Computed values

| Formula | Space group | System | Functional | Cell volume per atom [Å3/atom] | observed |
|---|---|---|---|---|---|
| Fe2Co3Cu3 | P-4m2, No. 115 | +1% axial strain in the [110] direction | EAM (force field) | 11.6 | - |
| WCo | Pmma, No. 51 | - | r2SCAN | 12.8 | - |
| CsCl-type CuZr | - | +3% axial strain in the [111] direction | WC | 16.9 | - |
| ScAuHg | P4/mmm, No. 123 | - | TM | 19.3 | - |
| 4Hc-tantalum diselenide | - | - | rev-vdW-DF2 | 21.9 | volume = 21.75 Å³/atom (diffraction) |
| Y3GaO6 | R3, No. 146 | - | CHGNet 0.3.0 (machine-learned potential) | 13.5 | - |
| TlGaF6 | R-3, No. 148 | - | HSE06 | 14.3 | - |
| TaNbZn4Tl2 | P4/mmm, No. 123 | - | PET-OMat-S (machine-learned potential) | 17.6 | - |
| Mo5Al3 | I4/mcm, No. 140 | under 4 GPa pressure | PBEsol | 14.8 | - |
| SmSc2O4Cl | P4/mmm, No. 123 | - | HSE06 | 15.5 | - |
| Zn2OSe | P4/nmm, No. 129 | - | MS1 | 15.1 | - |
| K2UO4 | Cmmm | - | PBEsol | 21.0 | K2UO4 (I4/mmm): volume = 17.62 Å³/atom (diffraction) |
| Zr6RuRh | I4/mmm, No. 139 | -3.6% isotropic strain within the (001) plane | HSE06 | 19.4 | - |
| IrPt5Cu4 | P4/mmm | - | PET-OMat-S (machine-learned potential) | 14.1 | - |
| Ba5SrTi4O14 | Amm2, No. 38 | - | PET-OMat-S (machine-learned potential) | 14.5 | - |
| YHCl2 | P6_3/mmc, No. 194 | - | HSE06+D3(BJ) | 18.8 | - |